* Al in I4/mmm: PET-MAD-S 1.6 (machine-learned potential) mean atomic volume 16.5 Å^3/atom [lab value: Al (Fm-3m): volume = 16.41 Å³/atom (diffraction)]
* Zr3Ti6CN2 in C2/m, (001) biaxial strain, ε = +2.4%: r²SCAN+SOC mean atomic volume 15.9 Å^3/atom
* ordered In0.5Al0.5P0.75Sb0.25 in R3m, (11-20) biaxial strain, ε = +1%: PET-OMat-S (machine-learned potential) mean atomic volume 26.1 Å^3/atom
* NaIrSe2 in R3m: DFT (r2SCAN) mean atomic volume 20.9 Å^3/atom